Computed values

Crystal  Space group  Case  Theory  Remark  Result  lab value
RuSi$_2$  #64  temperature: 300  r2SCAN meta-GGA  -  lattice thermal conductivity along c at 300 K by the Boltzmann equation in r2SCAN 18.79 W/(m K)  -
Al$_2$BaGeS$_6$  #1  -  r2SCAN meta-GGA  -  bulk modulus 36 GPa  -
Ga$_2$Cu$_2$Te$_3$Se (11$\bar{1}$)  #5  -  HSE06, as a correction to r2SCAN+rVV10  -  ionisation energy by HSE06 5.25 eV; electron affinity by HSE06 at the most stable face 3.92 eV  -
Y2Ni15Cu2  R-3m  -  r2SCAN meta-GGA  -  shear modulus 78 GPa; Young's modulus 203 GPa  -
Mg$_2$AsN$_3$  #36  -  r2SCAN meta-GGA  -  density 3.83 g/cm³; energy above competing phases -139 meV/atom; cohesive energy 4.10 eV/atom  -
WLa$_2$CaO$_7$  #14  -  r2SCAN+rVV10  -  density 6.75 g/cm³; energy above competing phases 4 meV/atom; cohesive energy 6.86 eV/atom  -
Sc3SnB  Pm-3m  -  DFT (PBEsol)  -  volume 19.5 Å³ per atom  volume 19.10 Å³/atom (diffraction)
Cs2HoF5  Pnma  (110) surface  band alignment in G0W0 (on r2SCAN's bands)  about 1.2 eV less on a face of like energy; 4f levels left out  ionisation energy by G0W0 at the most stable face 10.23 eV; electron affinity by G0W0 at the most stable face -0.41 eV  -
Ti$_3$LiTe$_6$  #162  -  r2SCAN+rVV10  -  density 5.78 g/cm³; energy above competing phases 0 meV/atom; cohesive energy 4.03 eV/atom; states at Fermi level 0.50 per eV per atom  -
Al$_8$CuY$_2$  #123  -  r2SCAN meta-GGA  -  formation energy -0.35 eV per atom  -
CdBe4Te5  I-4m2  -  r2SCAN+rVV10  no self-trapped carrier was found  hole self-trapping energy 0.00 eV  -
IrNiSi (331)  #216  no spin  r2SCAN meta-GGA  -  surface energy 2.27 J/m²  -
alpha-tin monosulfide  #62  -  QSGW with the vertex  -  band gap by QSGW with the vertex 1.32 eV; least direct gap by QSGW with the vertex 1.53 eV  band gap 1.1 eV (herzenbergite, indirect), smallest direct gap 1.39 eV (alpha-SnS, orthorhombic Pnma, single crystal, 27 K, spectroscopic ellipsometry)
antiperovskite La3AlN  Pm-3m  -  anisotropic Eliashberg theory in r2SCAN  -  superconducting temperature by anisotropic Eliashberg theory in r2SCAN 0.2 K  -
Pt$_3$CaGe  #129  -  r2SCAN meta-GGA  -  shear modulus 59 GPa; Young's modulus 156 GPa  -
HgMgTe$_2$ (001)  #122  -  r2SCAN+rVV10  -  surface energy 0.40 J/m²  -